Simulation summary

Formula	Symmetry	Case	Functional	Theoretical E_gap [eV]	measured
AgCuIn₂Se₄	I-4, #82	4 GPa	PBE0-1/3	2.2	AgCuIn2Se4 (alloy, I-42d): band gap 1.14 eV (film, optical absorption)
MoP2	Cmc21	-2% biaxial strain in the (100) plane	PBEsol+DMFT	0.0	unstrained MoP2 (orthorhombic Cmc21): band gap 0 eV (metallic, no gap)
LuAgSSe	R-3m	+3% biaxial strain in the (11-20) plane, other dimensions held	HISS	2.5	-
AlSe	Fm-3m	on the lattice of InSe	PBEsol	0.0	-